First-principles data

DD-r2SCANH run on SrAg2S2 in No. 141 finished: calculated largest energy gap near the Fermi level = 3.509 eV, calculated electronic gap between occupied and empty levels = 3.509 eV
HSEsol run on SrYAgSe3 in No. 63 finished: calculated largest energy gap near the Fermi level = 2.250 eV, calculated electronic gap between occupied and empty levels = 2.250 eV
DFT-r2SCAN run on BaLaAuTe3 in P21/m, neutral Te vacancy (next to 2 Ba and 3 La), 24-atom cell (remark: doubtful: the moment doesn't fit the electron count, so bands are partly filled on this k-mesh) finished: calculated largest energy gap near the Fermi level = 0.382 eV, calculated electronic gap between occupied and empty levels = 0.000 eV
mBJ run on AgBi2O3F in No. 11, neutral O monovacancy (next to 3 Bi), supercell size: 28 atoms finished: calculated largest energy gap near the Fermi level = 1.605 eV, calculated electronic gap between occupied and empty levels = 1.605 eV
DFT-PBEsol run on CoGaB2O6 in No. 148 finished: calculated largest energy gap near the Fermi level = 1.278 eV, calculated electronic gap between occupied and empty levels = 1.278 eV
r2SCAN+D3(BJ)-ATM run on Cs2ZrSe3 in Cmcm, neutral O interstitial, 24-atom cell finished: calculated largest energy gap near the Fermi level = 1.841 eV, calculated electronic gap between occupied and empty levels = 1.841 eV
MS0 run on MgZnAl4O8 in R3m finished: calculated largest energy gap near the Fermi level = 4.008 eV, calculated electronic gap between occupied and empty levels = 4.008 eV
optB88-vdW run on Al23RhO36 in Cm finished: calculated largest energy gap near the Fermi level = 2.627 eV, calculated electronic gap between occupied and empty levels = 2.627 eV
DFT-HSE06 run on ordered Mg0.125Cd0.75Zn0.125Se in No. 111, neutral Cd monovacancy (site 1 of 3), supercell size: 32 atoms finished: calculated largest energy gap near the Fermi level = 1.795 eV, calculated electronic gap between occupied and empty levels = 0.000 eV
DFT-HSE06 run on Ba2BiTaO6 in R-3, Cl substituting for O, 1 in 24 finished: calculated largest energy gap near the Fermi level = 3.038 eV, calculated electronic gap between occupied and empty levels = 0.000 eV [experiment: Ba2BiTaO6 (R-3): band gap = 3.2 eV (film, 40 nm, optical absorption)]
r2SCAN+D3(BJ)-ATM run on ordered Ga0.125Al0.875As0.5Sb0.5 in No. 160, neutral antisite Ga on the Al sublattice (site 6 of 7), supercell size: 48 atoms finished: calculated largest energy gap near the Fermi level = 0.848 eV, calculated electronic gap between occupied and empty levels = 0.848 eV
HSE06+D3(BJ) run on Ag2MnI4 in P-42m, Ga substituting for Mn, 1 in 4 finished: calculated largest energy gap near the Fermi level = 1.443 eV, calculated electronic gap between occupied and empty levels = 0.895 eV, net spin magnetisation per cell = 16 Bohr magnetons, largest local spin magnetic moment μ_spin = 4.490 Bohr magnetons
DD-RSH-CAM run on Ba3SiO5 in No. 140, Pt at the Si position, 1-in-4 replacement (remark: doubtful) finished: calculated largest energy gap near the Fermi level = 3.290 eV
HSE06+D3(BJ) run on Hf3Sn2S7Se3 in No. 156, Te at the Se position (site 1 of 3), 1-in-9 replacement finished: calculated largest energy gap near the Fermi level = 0.712 eV, calculated electronic gap between occupied and empty levels = 0.712 eV
DD-r2SCANH run on tetragonal BaO2 finished: calculated largest energy gap near the Fermi level = 5.277 eV, calculated electronic gap between occupied and empty levels = 5.277 eV
DFT-HSE06 run on Cu2ZnSnS4 in No. 112, Al at the Sn position, 1-in-4 replacement finished: calculated largest energy gap near the Fermi level = 1.447 eV, calculated electronic gap between occupied and empty levels = 0.000 eV
DFT-HSE06 run on InGaBP3 in No. 44, neutral antisite Ga on the P sublattice (next to 2 B), supercell size: 30 atoms finished: calculated largest energy gap near the Fermi level = 0.858 eV, calculated electronic gap between occupied and empty levels = 0.858 eV
TPSS run on ordered Sc0.5In0.5N in No. 1, Ti at the Sc position (site 3 of 3), 1-in-6 replacement finished: calculated largest energy gap near the Fermi level = 1.656 eV, calculated electronic gap between occupied and empty levels = 0.000 eV
DFT-PBEsol run on ordered Cd0.75Zn0.25S0.25Te0.75 in No. 38, neutral Zn monovacancy, supercell size: 32 atoms finished: calculated largest energy gap near the Fermi level = 0.632 eV, calculated electronic gap between occupied and empty levels = 0.000 eV
HISS run on VSe2, 2D form finished: calculated largest energy gap near the Fermi level = 1.498 eV, calculated electronic gap between occupied and empty levels = 1.498 eV, largest local spin magnetic moment μ_spin = 1.313 Bohr magnetons
HSE06+D3(BJ) run on SrBi2O4 in No. 12 finished: calculated largest energy gap near the Fermi level = 3.751 eV, calculated electronic gap between occupied and empty levels = 3.751 eV
PBE0 run on BiTaO4 in No. 2, Cr at the Bi position (site 1 of 2), 1-in-4 replacement finished: calculated largest energy gap near the Fermi level = 4.446 eV, calculated electronic gap between occupied and empty levels = 4.446 eV, net spin magnetisation per cell = 3 Bohr magnetons [experiment: undoped BiTaO4 (P-1): band gap = 3.06 eV (powder, UV-vis diffuse reflectance)]
DFT-HSE06 run on Ag2O3 in No. 43 finished: calculated largest energy gap near the Fermi level = 1.759 eV, calculated electronic gap between occupied and empty levels = 1.759 eV
DFT-HSE06 run on Sn2As2Se5 in P-3m1, Cu substituting for Sn, 1 in 8 finished: calculated largest energy gap near the Fermi level = 0.466 eV, calculated electronic gap between occupied and empty levels = 0.000 eV